Within SCAN, the (11-20) surface of trigonal ordered Ga₀.₅Al₀.₅P (P3m1) (slab thickness = 7.6 Å) is found to have an electron affinity of 3.86 eV.
Within PBE, Zn substituting for Ga (site 2 of 6) in Ga6As5Bi (Cm) (1 in 18) is found to have a substitution energy of 0.24 eV.
Within r2SCAN, a Sbᵢ⁰ center in rock-salt LaSb (Fm-3m) (periodic cell with 32 atoms) (remark: doubtful) is found to have a density of states within about 0.4 eV of the Fermi level of 0.321 states/eV per atom.
A v_{Al}⁰ center (site 2 of 4) in monoclinic ordered Ga₀.₂Al₀.₈As₀.₈Sb₀.₂ (Cm) (relative to the pure elements, supercell of 30 atoms) was studied in PBE (remark: doubtful), where its formation energy equals 3.18 eV.
Within EAM (force field), the (001) surface of monoclinic CuAl₂ (C2/m) (slab thickness = 13.5 Å) is found to have a surface energy of 1.11 J/m2.
Within PBEsol, the (100) surface of tetragonal ordered Sn₀.₅Ge₀.₅O₂ (P-42₁m) (slab thickness = 6.9 Å) is found to have a calculated band gap of 1.83 eV.
trigonal Ge₃C (P3m1) was studied in PET-OMat-S (machine-learned potential), where its lowest optical phonon at the zone centre (negative if imaginary) equals 56.02 cm⁻¹.
Within PET-OMAD-S (machine-learned potential), ScTa2NbRe2 (Cm) is found to have a volume of 17.6 Å³/atom.
monoclinic HfTe₃ (P2₁/m) was studied in PBEsol, where its density of states within about 0.2 eV of the Fermi level equals 0.336 states/eV per atom.
Within PBEsol, D022-Ga₃Ti is found to have a density of states within about 0.2 eV of the Fermi level of 0.356 states/eV per atom and a mean Fermi velocity of 5.552 10⁵ m/s.
Within r2SCAN, Ta substituting for Zr in Pb2ZrTiO6 (I4mm) (1 in 4) (remark: doubtful: the moment doesn't fit the electron count, so bands are partly filled on this k-mesh) is found to have a net spin moment of the cell of 0.734 μB and a largest spin moment on one atom of 0.286 μB.
rhombohedral SnTiCd₂O₆ (R3) was studied in LDA, where its hole mass (harmonic mean over directions) equals 1.219 m_e and its energy of mixing from CdSnO3 and CdTiO3 in the R-3 structure equals 27.60 meV/atom.
Within PBE, a Mg_{Tl}⁰ center (site 1 of 2) in orthorhombic Tl₂Hf₃Mg₃ (Amm2) (periodic cell with 32 atoms) is found to have a density of states within about 0.4 eV of the Fermi level of 0.630 states/eV per atom.
Within revPBE, the (11-20) surface of hexagonal NiSb (slab thickness = 7.8 Å) is found to have a surface energy of 0.77 J/m2.
A Hᵢ⁰ center in trigonal MoTaSe₂Te₂ (P3m1) (relative to the pure elements, supercell of 24 atoms) was studied in PET-OMat-S (machine-learned potential) (remark: doubtful: it includes the strain energy of another functional's geometry), where its formation energy equals -0.62 eV.
The (100) surface of monoclinic TaTiGe₂Si₂ (C2) (slab thickness = 4.3 Å) was studied in r2SCAN, where its mean distance to the nearest neighbour equals 2.583 Å, its distance between the film's outermost nuclei equals 3.112 Å and its shortest distance between two atoms equals 2.554 Å.
Within PBEsol, a neutral In vacancy (11-fold site) in Ni2In3 (P-3m1) (30-atom cell) is found to have a density of states within about 0.4 eV of the Fermi level of 0.419 states/eV per atom.
The (001) surface of cubic W (Pm-3n) (slab thickness = 3.1 Å) was studied in PBEsol, where its mean distance to the nearest neighbour equals 2.419 Å, its distance between the film's outermost nuclei equals 2.256 Å and its shortest distance between two atoms equals 2.256 Å.
Within Stillinger-Weber (force field), Cd4Se3S (P-43m) is found to have a volume of 26.9 Å³/atom.
The (10-10) surface of CaMgS2 (R-3m) (6.7 Å film) was studied in r2SCAN, where its electron affinity equals 3.00 eV.
monoclinic Cr₂Ti₃N₅ (C2/m) was studied in PBE, where its volume equals 9.4 Å³/atom.
Within HSE06@PBE, the (110) surface of orthorhombic ZnMgHF₃ (Cmcm) (slab thickness = 13.5 Å) is found to have an electron affinity of 2.09 eV.
Within PBE+D3(BJ), an ultrathin sheet of rhombohedral ordered In₀.₅Ga₀.₅S (R3m) (layer count 3) is found to have a mean distance to the nearest neighbour of 2.442 Å, a height between the outermost atoms of 20.74 Å and a mean spacing of the layers of 7.900 Å.
Within PET-OMat-S (machine-learned potential), a Ga_{Al} center in rhombohedral AlScO₃ (R3c) (substitution level 1/8) is found to have a substitution energy of 3.13 eV.
As measured, Ga1.5Al0.5O3 (alloy, monoclinic beta, C2/m) has a band gap of 5.15 eV (film, XPS energy loss onset). Within PW91, rhombohedral ordered Ga₁.₅Al₀.₅O₃ (R3) is found to have a calculated widest gap near the Fermi level of 3.395 eV and a calculated gap between filled and empty levels of 3.395 eV.
A sheet of WMoSe2Te2 (Pmn21) (1 layer) was studied in LDA (remark: doubtful: the gap is so narrow that the bands may be crossed or inverted), where its calculated smallest direct gap equals 0.357 eV.
Within PBEsol, Zn substituting for Ga (site 1 of 2) in InGa2P3 (P3m1) (1 in 8) is found to have a substitution energy of 0.83 eV.
Within LDA, a v_{Mg}⁰ center in rhombohedral ordered Mg₀.₅Zn₀.₅O (R-3m) (-1.6% equibiaxial strain in (0001) ∥ cubic {111}, supercell size: 28 atoms, pure elemental reservoirs) (remark: doubtful) is found to have a formation energy of 7.57 eV.
Within LDA, the (001) surface of tetragonal NbTi₂N₃ (I4/mmm) (slab thickness = 6.4 Å) is found to have a work function of 3.34 eV.
A Fe_{Co} center in orthorhombic CoBa₂O₄ (Pnma) (substitution level 1/4) was studied in r²SCAN+rVV10 (remark: not the ground state), where its net spin moment of the cell equals 19 μB and its largest spin moment on one atom equals 2.908 μB.
Within LDA, tetragonal Y₃La₅O₈H₈ (P-4m2) is found to have a hole mass (harmonic mean over directions) of 0.861 m_e.
orthorhombic Sc₂YN₃ (Immm) was studied in SevenNet-0 (machine-learned potential), where its formation energy equals -1.85 eV/atom.